Simulation summary

V2GeO4F2 (Pnma) | PBEsol | volume 11 Å3/atom [measured: volume = 11.33 Å³/atom (diffraction)]
WFeCo2P2 (Pmc21), (001) in-plane biaxial strain of -1.5% | PBE | electronic density of states near the Fermi level (within about 0.4 eV) 0.726 states/eV per atom | spin polarization near the Fermi level -10.86 % | maximum spin magnetic moment on a single atom 1.982 Bohr magnetons | mean in-plane stress (negative in compression) -5.749 GPa